{"formula": "orthorhombic PdTl₂Se₂", "sg": "Immm", "xc": "r2SCAN+rVV10", "atomic volume [Å^3/atom]": 25.8}
{"formula": "tetragonal ScLiO₂", "sg": "I4₁/amd", "xc": "HSE", "computed Eg^dir [eV]": 5.79}
{"formula": "rhombohedral Fe₈NbZr₃", "sg": "R3m", "xc": "r²SCAN", "current spin polarization [%]": 5, "ωp,min over all directions [eV]": 3.05, "maximum plasma frequency over all directions [eV]": 3.39, "resistivity scaling figure of merit ρ0 × λ [10⁻¹⁶ Ω m²]": 14.5, "minimum ρλ over the transport axes [10⁻¹⁶ Ω m²]": 13.5, "resistivity × electron MFP, worst axis [10⁻¹⁶ Ω m²]": 16.7}
{"formula": "MnVTe2", "sg": "R-3m", "case": "transition: Néel", "xc": "r2SCAN linear response, mean field", "mean-field Néel temperature T_N from linear-response theory [K]": 259}
{"formula": "tetragonal PtSrSb", "sg": "I4₁md", "xc": "r²SCAN", "r2SCAN resistivity of a square wire of width 8 nm at 300 K [micro-ohm cm]": 56.6}
{"formula": "Bi2SeI", "sg": "R-3m", "xc": "rev-vdW-DF2", "atomic volume [Å^3/atom]": 35.2}
{"formula": "orthorhombic TaTiZr₂P₂", "sg": "Immm", "xc": "PBEsol with the coupling to phonons", "Sommerfeld constant γ [mJ/(mol K²)]": 7.84}
{"formula": "trigonal AgI", "sg": "P-3m1", "xc": "r2SCAN+D4", "atomic volume [Å^3/atom]": 32.5, "experiment": "AgI (P6mm): volume = 34.45 Å³/atom (diffraction)"}
{"formula": "rhombohedral SnAs₃", "sg": "R-3m", "xc": "r²SCAN", "net magnetization [Bohr magnetons per atom]": 0.00}
{"formula": "tetragonal Au₂Ag", "sg": "I4/mmm", "xc": "r²SCAN", "net magnetization [Bohr magnetons per atom]": 0.00}
{"formula": "rhombohedral OsV₃Pa₂", "sg": "R-3m", "xc": "r²SCAN", "atomic volume [Å^3/atom]": 17.4}
{"formula": "orthorhombic Cu₃Sr₂O₅", "sg": "Cmmm", "xc": "rev-vdW-DF2", "atomic volume [Å^3/atom]": 13.3}
{"formula": "LiTeI", "sg": "P41", "xc": "r2SCAN+rVV10", "net magnetization [Bohr magnetons per atom]": 0.00}
{"formula": "monoclinic Sb₄O₅Br₂", "sg": "P2₁/c", "xc": "r2SCAN with independent particles and HSE06's gap", "ion-clamped dielectric constant within the independent-particle approximation (IPA)": 4.84, "Vd": 14.7, "difference in optical absorption threshold between polarizations [eV]": 0.14, "optical absorption coefficient α at 589 nm [per μm]": 0.00}
{"formula": "monoclinic Sc₂AlO₆B", "sg": "P2₁/m", "xc": "GGA-PBEsol", "net magnetization [Bohr magnetons per atom]": 0.00}
{"formula": "monoclinic InPb₃LiSe₅", "sg": "Cm", "xc": "r2SCAN+rVV10", "net magnetization [Bohr magnetons per atom]": 0.00}